DFT results

When CsRb5Au2Br4 (space group C2/m) (-1.5% biaxial strain in the (001) plane, other dimensions held) is calculated with r²SCAN+D4, the static k value is 5.0.

When ZnIn (space group No. 194) is calculated with rSCAN, the average DOS within approximately ±0.2 eV of the Fermi level is 0.294 states/eV per atom and the average Fermi velocity is 12.52 10⁵ m/s.

When MnRh<sub>2</sub>Ga (space group No. 225) is calculated with BEEF-vdW, the atomic volume is 14.1 Å³ per atom.

When litharge (lead(II) oxide) (-3% uniaxial strain along [001]) is calculated with DD-PBE0, the theoretical minimum direct band gap is 3.181 eV. As measured, unstrained PbO (P4/nmm) has a smallest direct gap of 2.84 eV (300 K, optical absorption).